First-principles data

With r2SCAN+rVV10, we obtain for InSb [Cmcm, no. 63] an electronic density of states near the Fermi level (within about 0.4 eV) of 0.376 states/eV per atom.
With r²SCAN, we obtain for Hg5Mn2 [P4/mbm, no. 127] an electronic density of states near the Fermi level (within about 0.4 eV) of 0.462 states/eV per atom, a spin polarisation in the vicinity of the Fermi level of -30.29 % and a largest atomic spin magnetic moment of 4.279 μB. Measurements on it find an ordered moment of 4.5 μB (tetragonal, for Mn, 4.2 K).
With BEEF-vdW, we obtain for a neutral missing Pd atom (site 2 of 4) in Ag2MoPd9 [P4/mmm, no. 123] (24-atom cell) an electronic density of states near the Fermi level (within about 0.4 eV) of 0.945 states/eV per atom.
With mBEEF, we obtain for a neutral Pt vacancy in MgPt4Pd4 [I4/mmm] (27-atom cell) an electronic density of states near the Fermi level (within about 0.4 eV) of 0.992 states/eV per atom.
Calculations on Lu at the Nb position in WC-type NNb (1 in 18) with GGA-PBEsol yield an electronic density of states near the Fermi level (within about 0.4 eV) of 0.268 states/eV per atom.
Calculations on a neutral missing Cu atom (site 5 of 6) in ordered Mg0.75Zn0.25Cu2 [Cm, no. 8] (36-atom cell) with GGA-PBEsol yield an electronic density of states near the Fermi level (within about 0.4 eV) of 0.362 states/eV per atom.
With r²SCAN, we obtain for Co substituting for Ge in A15 Mo3Ge [Pm-3n] (1 in 8) an electronic density of states near the Fermi level (within about 0.4 eV) of 0.552 states/eV per atom.
With r2SCAN-L, we obtain for Sb at the Ge position in AlC2GeMo4 [P-6m2, no. 187] (1 in 4) an electronic density of states near the Fermi level (within about 0.4 eV) of 0.621 states/eV per atom.
Calculations on ordered Zr2.5Ti0.5GaC [Amm2, no. 38] with HISS yield an electronic density of states near the Fermi level (within about 0.4 eV) of 0.462 states/eV per atom and a Ti3GaC–Zr3GaC mixing energy (Cmcm endmembers as reference) of 29.10 meV/atom.
With r2SCAN+rVV10, we obtain for Ni7Ru [Fm-3m, no. 225] an electronic density of states near the Fermi level (within about 0.4 eV) of 1.062 states/eV per atom, a spin polarisation in the vicinity of the Fermi level of -62.81 % and a largest atomic spin magnetic moment of 1.548 μB.
Calculations on Heusler Co2GaMn with GGA-PBEsol yield an electronic density of states near the Fermi level (within about 0.4 eV) of 0.705 states/eV per atom, a spin polarisation in the vicinity of the Fermi level of 59.16 % and a largest atomic spin magnetic moment of 2.660 μB. Experiment gives it an ordered moment of 3 μB (L21, for Mn).
Calculations on ordered BaNiSi0.25Ge1.75 [Cm, no. 8] with r²SCAN yield an electronic density of states near the Fermi level (within about 0.4 eV) of 0.572 states/eV per atom, a VRH shear modulus G of 35.14 GPa, an aggregate Young's modulus Y (VRH) of 90.18 GPa, a maximum zone-centre vibrational frequency of the computational cell of 283.5 cm^-1, a Poisson's ratio (Voigt–Reuss–Hill average) of 0.283 and a polycrystalline longitudinal elastic wave velocity vl of 4.280 km/s.
With GGA-PBEsol, we obtain for Ru4Zn2SnGe [P4/mmm] an electronic density of states near the Fermi level (within about 0.4 eV) of 0.907 states/eV per atom.
With r²SCAN, we obtain for a neutral Sb vacancy (next to 6 Hf) in Hf3ZrSb2As2 [P3m1] (32-atom cell) an electronic density of states near the Fermi level (within about 0.4 eV) of 0.380 states/eV per atom.
With v2-sregTM, we obtain for S at the B position (site 2 of 2) in AlB8Nb2Ta [P6/mmm, no. 191] (1 in 32) an electronic density of states near the Fermi level (within about 0.4 eV) of 0.290 states/eV per atom.
With BEEF-vdW, we obtain for Ba5Ca4Sr4 [P-1, no. 2] an electronic density of states near the Fermi level (within about 0.4 eV) of 1.436 states/eV per atom.
Calculations on a neutral missing Al atom (site 4 of 5) in Al5AsInN5 [P3m1, no. 156] (36-atom cell) with SCAN yield an electronic density of states near the Fermi level (within about 0.4 eV) of 0.070 states/eV per atom.
With r²SCAN, we obtain for CoFeMnPd8 [Cm, no. 8] an electronic density of states near the Fermi level (within about 0.4 eV) of 0.613 states/eV per atom, a spin polarisation in the vicinity of the Fermi level of -36.83 % and a largest atomic spin magnetic moment of 4.053 μB.
Calculations on a neutral missing Y atom (14-fold site) in RuY8 [P-62m, no. 189] (27-atom cell) with GGA-PBEsol yield an electronic density of states near the Fermi level (within about 0.4 eV) of 1.271 states/eV per atom.
Calculations on Al2Cu5Ni [P4/mmm, no. 123] with r2SCAN+rVV10 yield an electronic density of states near the Fermi level (within about 0.4 eV) of 0.357 states/eV per atom.
With SCAN, we obtain for Hf2NOZr6 [Fm-3m, no. 225] an electronic density of states near the Fermi level (within about 0.4 eV) of 0.771 states/eV per atom.
Calculations on a neutral Pt vacancy in Ca2PtAl3 [P63/mmc] (36-atom cell) with r²SCAN yield an electronic density of states near the Fermi level (within about 0.4 eV) of 0.371 states/eV per atom.
Calculations on Heusler AlCo2Nb with GGA-PBEsol yield an electronic density of states near the Fermi level (within about 0.4 eV) of 0.529 states/eV per atom, a spin polarisation in the vicinity of the Fermi level of 12.16 %, a largest atomic spin magnetic moment of 0.994 μB, a MCA energy (positive for easy-axis anisotropy) of 0.000 meV/atom, a magneto-crystalline anisotropy energy (MAE) per volume (positive values favour an easy axis) of 0.000 MJ/m³ and an element-resolved orbital moment for the most magnetic element of 0.034 μB. Experiment gives AlCo2Nb (Fm-3m) an ordered moment of 0.67 μB (for Co).
Calculations on Sc substituting for Ti in TiAg4 [C2/m] (1 in 6) with HLE17 yield an electronic density of states near the Fermi level (within about 0.4 eV) of 0.750 states/eV per atom.
With GGA-PBEsol, we obtain for a neutral missing In atom in In3MgPd3 [R-3m, no. 166] (28-atom cell) an electronic density of states near the Fermi level (within about 0.4 eV) of 0.404 states/eV per atom.
Calculations on a neutral missing Pd atom in Pd2SrZr [P4/mmm, no. 123] (32-atom cell) with OFR2 yield an electronic density of states near the Fermi level (within about 0.4 eV) of 0.642 states/eV per atom.
Calculations on Mo at the vanadium position (next to 8 V) in CoV7 [Im-3m, no. 229] (1 in 28) with GGA-PBEsol yield an electronic density of states near the Fermi level (within about 0.4 eV) of 1.237 states/eV per atom.
With r²SCAN, we obtain for a neutral missing Zn atom in MoZn4Zr [F-43m, no. 216] (24-atom cell) an electronic density of states near the Fermi level (within about 0.4 eV) of 0.627 states/eV per atom.
Calculations on Cl at the S position (site 1 of 8) in Hf2NbS8Zr [P3m1, no. 156] (1 in 32) with r2SCAN+D3(BJ)-ATM yield an electronic density of states near the Fermi level (within about 0.4 eV) of 0.295 states/eV per atom.
Calculations on a neutral missing Zr atom (site 2 of 2) in InPd12Zr3 [P4/mmm, no. 123] (32-atom cell) with GGA-PBEsol yield an electronic density of states near the Fermi level (within about 0.4 eV) of 0.563 states/eV per atom.
With r²SCAN, we obtain for Al3Ir14Pt [Pm, no. 6] (far pair) an electronic density of states near the Fermi level (within about 0.4 eV) of 0.815 states/eV per atom and an E(pair) − E(isolated defects) of 0.122 eV.
Calculations on Sr2Au4ZnGe3 [P-4m2] with r2SCAN+SOC yield an electronic density of states near the Fermi level (within about 0.4 eV) of 0.386 states/eV per atom.